When MgSnO2 (P4mm) is calculated with DFT (LDA) (remark: doubtful), the reciprocal of the direction-averaged inverse hole effective mass is 1.600 m₀. We ran DFT (LDA) on GaAlSb2 (Cm, No. 8) and found that its cell volume per atom is 28.0 A^3/atom. When PtCo2Ni (P4/mmm, No. 123) is calculated with MACE-MPA-0 (machine-learned potential), the compression modulus is 215 GPa. We ran DFT-PBEsol on Ba2MnFeO6 (P4/mmm, No. 123) and found that its ρ is 6.684 g/cm3, its avg. NN distance r_NN is 2.112 Å, its unit-cell parameter a is 5.546 Å, its unit-cell edge length c is 3.889 Å and its average distance from the Ba site to its 12 nearest neighbors is 2.765 Å. When unstrained LaAlO3 (R-3c) is measured, the band gap is 5.6 eV (single crystal, optical measurement). We ran HSE06@PBE on cubic LaAlO3 (Pm-3m) (+2% uniaxial strain along [001]) and found that its calculated band gap is 4.79 eV. In the lab, unstrained Si3N4 (β, P63/m) shows a static permittivity of 7.9 (ceramic, 298 K). We ran DFT-PBE on β-Si3N4 (P63/m, No. 176) (-1.5% (0001) biaxial strain) and found that its static dielectric constant ε_0 is 8.2. When a two-dimensional crystal of GeBi2Se2Te2 (uniaxially strained in-plane by +1%, normal to a shortest lattice vector) is calculated with optB88-vdW (remark: doubtful), the E_vac − E_F is 4.69 eV. We ran DFT-PBEsol on Sn2WO5 (C2/m, No. 12) and found that its ρ is 6.322 g/cm3, its avg. NN distance r_NN is 1.956 Å, its unit-cell parameter a is 14.25 Å, its lattice constant b is 5.656 Å, its unit-cell edge length c is 7.212 Å and its ∠(a, c) of the conventional cell is 115.0 deg. When W2Mo2GeSi7 (Pm, No. 6) is calculated with DFT-r2SCAN, the density of states within about 0.4 eV of the Fermi energy is 0.100 states/eV per atom. We ran RPBE on Ta6NbC7 (R-3m, No. 166) (under an applied pressure of 3 GPa) and found that its calculated band gap is 0.00 eV. When TiTa2Co9 (P4/mmm, No. 123) (under an applied pressure of 2.5 GPa) is calculated with DFT-PBEsol, the cell volume per atom is 11.2 A^3/atom. We ran PET-MAD-S 1.6 (machine-learned potential) on WTaGeSi3 (Cm, No. 8) and found that its compression modulus is 169 GPa. When RbAgO (I4/mmm, No. 139) (at the lattice parameters of CsAgO) is calculated with PBE+D3(BJ), the average electron effective mass is 0.57 m₀. When Al8N5P3 (P3m1) is calculated with SevenNet-0 (machine-learned potential) (remark: doubtful: it includes the strain energy of another functional's geometry), the formation enthalpy is -0.48 eV atom⁻¹. When La5Ni6Al9 (R-3m, No. 166) is calculated with DFT-PBE, the formation enthalpy is -0.27 eV atom⁻¹. We ran DFT-PBEsol on FeCo2NiB2 (Cm) (+2% biaxial strain in the (010) plane, other dimensions held) (remark: doubtful) and found that its magnetic moment is 0.68 Bohr magnetons per atom. As measured, unstrained CaSnO3 (Pnma) has a static permittivity of 14 (ceramic). We ran DFT-PBEsol on CaSnO3 (R-3, No. 148) (+0.5% uniaxial strain parallel to [0001]) and found that its static dielectric constant ε_0 is 10.8. When LiNbSe3 (C2/m, No. 12) is calculated with DFT-PBEsol (remark: doubtful), the density of states within about 0.2 eV of the Fermi energy is 0.176 states/eV per atom. When Bi5SbTe6 (P3m1) is calculated with GFN1-xTB (tight binding), the lowest optical phonon frequency at Γ (imaginary shown as negative) is 12.06 1/cm. We ran TPSS on AgCu2In (Pm) (remark: doubtful: it includes the strain energy of another functional's geometry) and found that its formation enthalpy is 0.03 eV atom⁻¹. Experimentally, CsF (Fm-3m) at ambient pressure has a band gap of 9.9 eV. When rock-salt CsF (Fm-3m, No. 225) (under an applied pressure of 4 GPa) is calculated with GW (G₀W₀@PBE), the calculated band gap is 8.30 eV. When CdHgSSe (P3m1, No. 156) (+0.75% uniaxial strain parallel to [11-20]) is calculated with Stillinger-Weber (force field), the lowest optical phonon frequency at Γ (imaginary shown as negative) is 67.64 1/cm. We ran AM05 on RuPt (R-3m) and found that its cell volume per atom is 14.1 A^3/atom. We ran HSE06@PBE on Sn3Ge3N8 (Pm, No. 6) (+2.25% (100) biaxial strain) and found that its calculated band gap is 1.61 eV.